First-principles data

Experimentally, PbTe (Fm-3m) has a volume of 33.61 Å³/atom (298 K, diffraction). rock-salt lead(II) telluride was studied in r2SCAN, where its volume equals 35 Å³/atom.
Within Stillinger-Weber (force field), CdZnS2 (Cm) is found to have a volume of 22 Å³/atom.
Measurements on Co3Ti (Pm-3m) find a volume of 11.80 Å³/atom (diffraction). Within PBEsol, γ′-Co3Ti is found to have a volume of 11 Å³/atom.
Experimentally, CuBr (F-43m) has a volume of 23.09 Å³/atom (diffraction). gamma-CuBr (F-43m) was studied in GFN1-xTB (tight binding), where its volume equals 25 Å³/atom.
trigonal ordered Hg0.5Zn0.5Se (P3m1) was studied in PBEsol, where its volume equals 26 Å³/atom.
Within PET-OMat-S (machine-learned potential), WSiC2 (P3m1) is found to have a volume of 12 Å³/atom.
VMoN2 (P-3m1) (+2% uniaxial strain along [0001]) was studied in SevenNet-l3i5 (machine-learned potential), where its volume equals 10 Å³/atom.
Within PBE, Os2CdZn4Ga (R-3m) is found to have a volume of 15 Å³/atom.